Computed values

- yttrium(III) selenide [Fddd, #70], constrained to the Y2S3 lattice: HSE06 theoretical E_gap 1.7 eV
- Sn3GeO8 [Immm]: PBEsol theoretical E_gap 0.9 eV
- ordered Sc0.5In0.25Al0.25N [R3m, #160], +1.5% equibiaxial strain in (0001): PBEsol on HSE06 bands + spin-orbit coupling direction-averaged μ_e at room temperature 198.2 cm²/(V s), electron mobility μ_n (avg. in strained plane, T = 300 K) 221.5 cm²/(V s), μ_e at room temperature (⊥ strained plane) 151.7 cm²/(V s), one-third of the trace of the hole mobility tensor at room temperature 122.4 cm²/(V s), 300 K average hole mobility in the plane of the applied strain 63.80 cm²/(V s), hole mobility μ_h normal to the plane of strain at room temperature 239.5 cm²/(V s)
- 2H-copper aluminum oxide, +2% equibiaxial strain in (11-20): r²SCAN energy relative to the unstrained structure 11.52 meV atom⁻¹, average in-plane normal stress (+ tensile, − compressive) 9.318 GPa
- ordered BeS0.5Se0.5 [P-4m2, #115], +1% equibiaxial strain in (100): PBEsol0 theoretical E_gap 4.0 eV
- tantalum tetrafluoride [I4/mmm, #139], -1% equibiaxial strain in (001): HSE06+D3(BJ) electronic density of states near the Fermi level (within about 0.2 eV) 0.234 states/eV per atom, energy relative to the unstrained structure 3.211 meV atom⁻¹, average in-plane normal stress (+ tensile, − compressive) -3.940 GPa
- BaAu2As2 [P21/m]: r²SCAN (remark: without LO-TO splitting) highest optical phonon frequency at Γ 176 cm-1
- ordered Ta0.5Nb2.5Ru [I4/mmm, #139]: r²SCAN electronic density of states near the Fermi level (within about 0.2 eV) 0.536 states/eV per atom
- Ge4RuP4 [P1], +1.5% biaxial strain in the (001) plane: PBEsol energy relative to the unstrained structure 5.324 meV atom⁻¹, average in-plane normal stress (+ tensile, − compressive) 3.118 GPa
- Be1 Cd2 Te4 Zn1 [R3m, #160]: PBEsol electron band mass 0.10 m_0
- Cu1 In3 Sr1 [I4mm, #107]: PET-MAD-S 1.6 (machine-learned potential) average volume per atom 25 Å^3/atom
- ordered CdIn0.5Ga1.5O4 [R-3m, #166]: PBEsol (remark: without LO-TO splitting) highest optical phonon frequency at Γ 656 cm-1
- TiPt2S2Se4 [P3m1], -1% biaxial strain in the (0001) plane: r2SCAN+D3(BJ) (remark: without LO-TO splitting) highest optical phonon frequency at Γ 341 cm-1
- Ag1 Sc1 Ti1 [P4/nmm, #129]: r2SCAN+SOC electronic density of states near the Fermi level (within about 0.2 eV) 0.988 states/eV per atom
- As1 B1 Si2 [I-42d, #122], 1.5 GPa: vdW-DF3-opt2 (remark: doubtful: the gap is so narrow that the bands may be crossed or inverted) theoretical lowest direct bandgap 0.021 eV
- α-Bi2O3 [P21/c], at 5 GPa: r²SCAN lattice parameter a 5.832 angstrom, b-axis length 7.863 angstrom, lattice parameter c 7.346 angstrom, density 9.952 g cm⁻³, mean NN distance 2.158 angstrom, shortest O–neighbor distance in the first coordination shell 2.139 angstrom [measured: Bi2O3 (monoclinic alpha, P21/c): a = 5.849, b = 8.166, c = 7.51 Å (P21/c setting, on the paper's own axes); Bi2O3 (α (bismite), P21/c) at ambient pressure: density = 9.371 g/cm³ (X-ray)]
- Mg2ScCu [F-43m], on the lattice of Mg2ScPd: AM05+SOC theoretical E_gap 0.0 eV
- Au1 Nb3 [Pm-3n, #223], (110) plane strained biaxially by +1%, remaining dimensions unchanged: PET-MAD-S 1.6 (machine-learned potential) (remark: without LO-TO splitting) highest optical phonon frequency at Γ 263 cm-1
- Ca2 Li1 O1 Sb1 [P4/mmm, #123]: MACE-MPA-0 (machine-learned potential) (remark: without LO-TO splitting) highest optical phonon frequency at Γ 311 cm-1
- SrRuIrAs2 [I-4m2], on the lattice of BaRuIrAs2: PBEsol out-of-plane (c-axis) ρλ product 25.50 10⁻¹⁶ Ω m²
- Ag1 S4 Sn2 Y1 [P2/m, #10]: PBEsol (remark: doubtful) ⟨ε_∞⟩ 13.60, isotropically averaged refractive index n(λ → ∞) 3.688
- Ag2 Bi1 Ga1 Se4 [I-4, #82]: PET-MAD-S 1.6 (machine-learned potential) (remark: without LO-TO splitting) highest optical phonon frequency at Γ 218 cm-1
- ordered Ge0.125Si0.875 [P-43m, #215], uniaxial strain ∥ [111]: -1.2%: Tersoff (force field) energy relative to the unstrained structure 1.537 meV atom⁻¹, stress along the uniaxial loading direction (positive for tension) -2.015 GPa
- Fe2 La2 Ru1 Si6 Y1 [C2/m, #12]: SG4 electronic density of states near the Fermi level (within about 0.4 eV) 0.688 states/eV per atom, enthalpy of mixing ΔH_mix from the C2/m end members La2YFe3Si6 and La2YRu3Si6 0.842 meV atom⁻¹
- Ag8 Re1 [I4/mmm, #139], constrained to the RePt8 lattice: r2SCAN+rVV10 electronic density of states near the Fermi level (within about 0.2 eV) 0.459 states/eV per atom, spin polarization around the Fermi energy -27.84 %, largest single-site spin moment (m_max) 2.065 Bohr magnetons
- F2 H4 P2 Sn1 [C2/m, #12]: RS-DDH theoretical E_gap 2.8 eV
- LaPd2Sb [R-3m]: PBEsol (remark: doubtful) electrical resistivity at 300 K 28 μΩ cm
- As3 B1 Ga3 N1 [Pmm2, #25]: HSE06 E_f -0.1 eV/atom
- Ag4 Te4 Ti1 [I-42m, #121]: GAM theoretical lowest direct bandgap 1.059 eV
- Mg1 S5 Se1 Zn5 [P3m1, #156], constrained to the CdZn5S5Se lattice: HSE06 theoretical E_gap 2.7 eV
- Ba2TiPdO6 [Fm-3m]: LDA hole eff. mass (directional harmonic avg.) 2.531 m_0
- Ba2 Ga1 Nb1 O6 [Fm-3m, #225]: r²SCAN (remark: without LO-TO splitting) highest optical phonon frequency at Γ 769 cm-1